First-principles data

| Crystal | Space group | System | lab value | Functional | Remark | Result |
|---|---|---|---|---|---|---|
| CdCoO2 | P-4m2 | -0.5% uniaxial strain along [110] | - | GGA-PBEsol | - | a-axis lattice constant 3.338 Å; c 4.824 Å; mass per unit volume 6.282 g/cm^3; mean nearest-neighbour distance 1.998 Å; minimum first-shell distance around Cd 2.211 Å; longest Cd bond length in the first coordination shell 2.211 Å |
| monoclinic ordered Sn$_{0.25}$Ge$_{0.75}$Te | Cm, #8 | - | - | r²SCAN | - | minimum first-shell distance around Ge 2.802 Å; longest Ge bond length in the first coordination shell 3.353 Å |
| monoclinic Fe$_{4}$CoNi | Pm, #6 | - | - | PW91 | - | DOS within ~0.2 eV of E$_{F}$ 0.935 states/eV per atom; near-E$_{F}$ spin polarization -28.15 %; highest spin magnetic moment among all atomic sites 2.500 Bohr magnetons |
| tetragonal SrRuO$_{3}$ | P4/mmm, #123 | - | SrRuO3 (Pnma): volume 12.08 Å³/atom (diffraction) | LDA | - | volume 11.7 Å3/atom |
| tetragonal PbCuO$_{2}$ | P4/mmm, #123 | - | - | GGA-PBEsol | - | formation energy per atom -0.79 eV/atom |
| monoclinic ordered Ge$_{0.3}$Si$_{0.7}$ | Cm, #8 | -1.6% strain applied along the [010] axis | - | SevenNet-l3i5 (machine-learned potential) | - | elastic strain energy 2.016 meV per atom; σ (uniaxial, tension positive) -1.873 GPa |
| tetragonal Ge$_{3}$C | P$\bar{4}$m2, #115 | - | - | PET-MAD-S 1.6 (machine-learned potential) | - | volume 16.9 Å3/atom |
| rhombohedral ScAlO$_{3}$ | R3, #146 | under biaxial strain of -0.5% in the (0001) plane | - | LDA | doubtful: the k-points may have missed a band edge, or a crossing of bands | CBM effective mass 2.61 m_e |
| monoclinic BaNiInF$_{7}$ | C2/c, #15 | - | - | PBE+U | - | volume 14.6 Å3/atom |
| orthorhombic W$_{2}$TeO$_{9}$ | Cmmm, #65 | - | - | GGA-PBE | - | arithmetic mean of the Voigt and Reuss shear moduli 110.4 GPa; aggregate Young's modulus Y (VRH) 270.7 GPa; Hill-averaged Poisson ratio 0.226; polycrystalline P-wave velocity 7.304 km/s; shear sound speed (polycrystalline) 4.346 km/s |
| hexagonal ordered MoS$_{1.5}$Te$_{0.5}$ | P$\bar{6}$m2, #187 | ε$_{biax}$ = +2% in the (0001) plane, all other strains zero | - | PBE+D3(BJ) | - | mean nearest-neighbour distance 2.498 Å; minimum first-shell distance around S 2.433 Å; longest S bond length in the first coordination shell 2.435 Å |
| monoclinic ordered HgS$_{0.75}$Se$_{0.25}$ | C2/m, #12 | - | - | r²SCAN | doubtful | formation energy per atom -0.06 eV/atom |
| antiperovskite Mn3GaC | Pm-3m | - | saturation moment per atom 0.6622 μB (powder, in a saturating field, 4.2 K, high-field magnetisation) | r²SCAN | - | total magnetic moment per atom 1.60 μB per atom |
| rhombohedral AgCrS$_{2}$ | R3m, #160 | - | ordered moment 2.66 μB (for Cr, at 1.5 K, by neutron diffraction, on a powder) | GGA-PBE | - | highest spin magnetic moment among all atomic sites 2.886 Bohr magnetons |
| Li2SnTeO6 | R3 | - | - | MACE-MPA-0+D3(BJ) (machine-learned potential) | - | elastic constant C$_{44}$ 99.47 GPa; Hill-averaged Poisson ratio 0.242; polycrystalline P-wave velocity 6.670 km/s; shear sound speed (polycrystalline) 3.891 km/s; Debye temperature derived from elastic moduli 587.0 K |
| trigonal ZrSn$_{3}$Te$_{8}$ | P$\bar{3}$m1, #164 | - | - | rVV10 | without LO-TO splitting | ω$_{max}$(Γ) 176 cm-1 |
| SnSi4C3Ge2 | R3m | at 4 GPa | - | GFN1-xTB (tight binding) | - | DOS within ~0.2 eV of E$_{F}$ 0.121 states/eV per atom |
| FeCoB | Ima2 | -1% biaxial strain in the (001) plane | - | GGA-PBE | - | longest Fe bond length in the first coordination shell 2.690 Å; lattice strain Δd/d$_{0}$ of the (001) planes 0.813 % |
| rhombohedral ordered AlP$_{0.5}$As$_{0.5}$ | R3m, #160 | - | - | LDA | - | lowest Γ-point phonon frequency excluding acoustic modes (imaginary reported as negative) 86.46 cm-1; average high-frequency dielectric constant 8.865 |
| orthorhombic TlCu$_{2}$TaS$_{4}$ | Ama2, #40 | under biaxial strain of +2.4% in the (001) plane | - | GGA-PBEsol | - | longest Tl bond length in the first coordination shell 3.061 Å; lattice strain Δd/d$_{0}$ of the (001) planes -0.070 % |
| orthorhombic PtAgCuAl | Pmmm, #47 | - | - | GGA-PBEsol | - | DOS within ~0.2 eV of E$_{F}$ 0.382 states/eV per atom; average Fermi velocity 6.925 10⁵ m/s |
| orthorhombic Ag$_{2}$PdSn | Pmmn, #59 | - | - | GGA-PBE | - | DOS within ~0.2 eV of E$_{F}$ 0.355 states/eV per atom |
| cubic PbCaTiSnO$_{6}$ | F$\bar{4}$3m, #216 | - | - | GGA-PBEsol | - | formation energy per atom -2.32 eV/atom |
| orthorhombic ordered Ge$_{0.5}$Si$_{0.5}$O$_{2}$ | Cmmm, #65 | - | - | GGA-PBE | - | lowest Γ-point phonon frequency excluding acoustic modes (imaginary reported as negative) 184.9 cm-1 |
| tetragonal Gd$_{3}$Hg$_{4}$Ge | I4/mcm, #140 | - | - | PBE+U | - | formation energy per atom -0.48 eV/atom |
| Ba4InNbO8 | C2/m | +3% biaxial strain in the (100) plane | - | GGA-PBE | doubtful | direction-averaged hole mass m$_{h}$ (harmonic mean) 1.787 m_e |
| monoclinic MnFePd | Cm, #8 | - | - | PET-OMat-S (machine-learned potential) | doubtful | compression modulus 115 GPa |
| Sn2ZnTe3 | P-3m1 | - | - | PET-OMAD-S (machine-learned potential) | - | volume 27.9 Å3/atom |
| rhombohedral ZnSnN$_{2}$ | R3m, #160 | - | - | GGA-PBE | without LO-TO splitting | ω$_{max}$(Γ) 578 cm-1 |
| cubic ZrPtSi | F$\bar{4}$3m, #216 | lattice fixed to that of TiPtSi | - | GGA-PBE | - | Hill-averaged Poisson ratio 0.359; polycrystalline P-wave velocity 5.859 km/s; shear sound speed (polycrystalline) 2.747 km/s; Debye temperature derived from elastic moduli 357.1 K |
| monoclinic ordered Zn$_{0.5}$Cd$_{0.5}$In$_{2}$Se$_{4}$ | C2, #5 | - | - | PET-MAD-S 1.6 (machine-learned potential) | - | volume 28.3 Å3/atom |
| HoNi2Sn2 | P4/nmm | - | - | GGA-PBE | - | volume 19.3 Å3/atom |